Computed values

monoclinic cadmium orthogermanate (C2/m), at the lattice parameters of Cd2HfO4 by HSE -> calculated band gap 1.44 eV; vs measured: unstrained Cd2GeO4 (Pnma): optical gap = 3.15 eV (taken as an indirect transition, at an unstated temperature, from photoelectrolysis spectra)
cubic Sc3MgO (Pm-3m), at the lattice parameters of Sc3ZnO by MS0 -> calculated band gap 0.00 eV